Computed values

beta-ZrSi [Cmcm], Ge substituting for Si, 1 in 12 | vdW-DF2 (remark: doubtful: it includes the strain energy of another functional's geometry) | substitution energy 0.34 eV
delafossite CuGaO2 [R-3m], Pd substituting for Cu, 14.3% Pd | PBE0 (remark: doubtful) | theoretical widest gap near the Fermi level 1.654 eV; vs lab value: undoped CuGaO2 (R-3m): band gap 2.55 eV (powder, optical absorption)
orthorhombic Ag1 Ir3 La2 Sb4 [C222], substitutional gallium on the antimony site (GaSb) (site 3 of 3), 1 in every 12 substituted | r2SCAN+SOC | density of states within about 0.4 eV of the Fermi level 0.472 states/eV per atom
FeCoPt3Ni4 [Cm] | EAM (force field) | transverse speed of sound in a polycrystal 1.957 km/s | elastic Debye temperature 287.6 K
rhombohedral Br2 Sr2 Te1 [R-3m], freestanding sheet, 2 layers thick | HSE06+D3 | mean distance to the nearest neighbour 3.121 Å
Fe3Al [P63/mmc], (10-10) surface, 8.8 Å film | MGGAC | density of states within about 0.2 eV of the Fermi level 0.550 states/eV per atom | spin polarisation near the Fermi level -44.27 % | largest spin moment on one atom 2.916 μB
LaSc5Al4 [P4/mmm], Sr substituting for La, 1 in 4 | r²SCAN | lattice constant a 3.381 Å | lattice constant c 18.97 Å | mean distance from the doped site to its 12 nearest neighbours 3.552 Å | change in volume per atom 1.056 %
ilmenite-type CuVO3 [R-3], Pb substituting for V, 1 in 8 | PBEsol+U | net spin moment of the cell 1 μB | largest spin moment on one atom 0.308 μB